RbRaF6 [Pm-3] / HSE06 / V/N 18.1 Å³/atom
Ti₄S₂Se₅Te [P3m1] / r2SCAN+D3(BJ) / enthalpy of formation -1.31 eV per atom
Li2MnSnSe4 [I-4], +3% biaxial strain in the (001) plane / PBEsol+U+SOC / maximum site-projected spin moment 4.571 μB / maximum absolute local orbital moment 0.006 μB
CaTl₂Br₄ [C2/m] / SevenNet-l3i5 (machine-learned potential) / Voigt–Reuss–Hill shear modulus 6.28 GPa / Hill Young's modulus EH 16.33 GPa / ν (Hill average) 0.300 / polycrystalline P-wave velocity 2.083 km/s / transverse acoustic velocity vT in polycrystalline form 1.114 km/s / Debye temperature from elastic wave velocities 112.2 K
W₄Se₅STe₂ [P1] / r2SCAN+D3(BJ) (remark: without LO-TO splitting) / top zone-centre optical mode 374 1/cm
NaCu₂PSe₄ [I-42m] / PET-OMAD-S (machine-learned potential) / V/N 21.9 Å³/atom
Mg₃SSeTe [Cm] / r2SCAN / average nearest-neighbor distance at the 4-coordinate Mg site 2.611 Å
HgTe [F-43m] / PBEsol / V/N 34.8 Å³/atom [experiment: volume = 33.85 Å³/atom (diffraction)]
Al₆PAs₅ [C222] / r2SCAN+D3(BJ)-ATM / orientationally averaged effective hole mass (harmonic average) 0.285 m_e
Cd2Zn2SeS3 [C2] / LDA / orientationally averaged effective hole mass (harmonic average) 0.263 m_e / Voigt–Reuss–Hill shear modulus 25.43 GPa / Hill Young's modulus EH 68.22 GPa / ν (Hill average) 0.341 / polycrystalline P-wave velocity 4.602 km/s
SiP [R-3m], at 3 GPa / HSE06+D3(BJ) / V/N 18.1 Å³/atom [experiment: SiP (Cmc21) at ambient pressure: volume = 20.64 Å³/atom (293 K, diffraction)]
SrZnO₂ [Cmcm] / SevenNet-l3i5+D3(BJ) (machine-learned potential) (remark: without LO-TO splitting) / top zone-centre optical mode 627 1/cm
Hg₅Se₂Te₃ [I-4m2] / r2SCAN (remark: without LO-TO splitting) / top zone-centre optical mode 152 1/cm
MgYAuGa [F-43m] / HSE06 (remark: doubtful) / near-Fermi-level density of states (DOS, window half-width ≈ 0.2 eV) 0.304 states/eV per atom / mean Fermi speed 8.885 10⁵ m/s
Si [Pbam] / TPSSh / calculated minimum direct energy gap 1.625 eV [experiment: Si (Fd-3m): smallest direct gap = 3.5 eV (single crystal, approximate)]
NaLaTi2O6 [C2/m] / SevenNet-0 (machine-learned potential) / enthalpy of formation -3.05 eV per atom
TaNbPt₂ [C2/m], +2.4% biaxial strain in the (001) plane, other dimensions held / r2SCAN (remark: without LO-TO splitting) / top zone-centre optical mode 194 1/cm
NiPd₃O₄ [Fmmm] / PBEsol / polycrystalline P-wave velocity 5.540 km/s / transverse acoustic velocity vT in polycrystalline form 2.255 km/s / Debye temperature from elastic wave velocities 335.7 K
Ba₃Si₅ [P-62m], on the lattice of Sr3Si5 / PBEsol (remark: doubtful) / electrical resistivity at 300 K 160.3 μΩ-cm
FePd [I4₁/amd] / PBEsol (remark: without LO-TO splitting) / top zone-centre optical mode 230 1/cm
SrNiCuSi [P6₃mc] / HSE06 (remark: doubtful: it includes the strain energy of another functional's geometry) / enthalpy of formation -0.39 eV per atom
Li₂Ga₂Se₃Te [C2] / PBEsol / V/N 24.4 Å³/atom
La2CuSi [Pmm2] / rev-vdW-DF2 / near-Fermi-level density of states (DOS, window half-width ≈ 0.2 eV) 0.784 states/eV per atom / mean Fermi speed 2.647 10⁵ m/s
Be₂Zn₃S₄Se [I-4m2], +3.6% shear strain between [100] and [001] / r2SCAN / calculated minimum direct energy gap 3.276 eV